DFT results

1. Ge₂ZrTiO₈ (Imm2, orthorhombic): PBEsol (remark: without LO-TO splitting) top zone-centre optical mode 815 cm⁻¹
2. Y₂Ni₂Cu (Immm, orthorhombic): HSEsol (remark: without LO-TO splitting) top zone-centre optical mode 209 cm⁻¹
3. Al₄S₄TeSe (Imm2, orthorhombic): r²SCAN (remark: without LO-TO splitting) top zone-centre optical mode 494 cm⁻¹
4. Rb₂AsI₅ (I4mm, tetragonal): MACE-MPA-0 (machine-learned potential) (remark: without LO-TO splitting) top zone-centre optical mode 219 cm⁻¹
5. CaAlGa3O7 (P1), -1% uniaxial strain along [010]: PBEsol (remark: without LO-TO splitting) top zone-centre optical mode 852 cm⁻¹
6. W₂CuGa (Pmmm, orthorhombic): HSE06 (remark: without LO-TO splitting) top zone-centre optical mode 241 cm⁻¹
7. La2O2Te (I4/mmm), +1.5% uniaxial strain along [110]: r²SCAN (remark: without LO-TO splitting) top zone-centre optical mode 420 cm⁻¹
8. LaW₂Si₂C (P4/mmm, tetragonal): PBEsol (remark: without LO-TO splitting) top zone-centre optical mode 621 cm⁻¹
9. zinc blende Si₀.₅Ge₀.₅, +1.2% uniaxial strain along [001]: r²SCAN (remark: without LO-TO splitting) top zone-centre optical mode 413 cm⁻¹ [expt.: Si0.5Ge0.5 (diamond-type random alloy, Fd-3m): highest zone-centre phonon 490 cm⁻¹ (film, 300 K, Raman scattering)]
10. Ni₂Cu₂Al (I4/mmm, tetragonal): EAM (force field) (remark: without LO-TO splitting) top zone-centre optical mode 281 cm⁻¹
11. ZrScRh₁₀ (C2/m, monoclinic), -2.25% uniaxial strain along [100], other dimensions held: r²SCAN (remark: without LO-TO splitting) top zone-centre optical mode 262 cm⁻¹
12. WRu₃C₄ (R3m, rhombohedral): PBEsol (remark: without LO-TO splitting) top zone-centre optical mode 739 cm⁻¹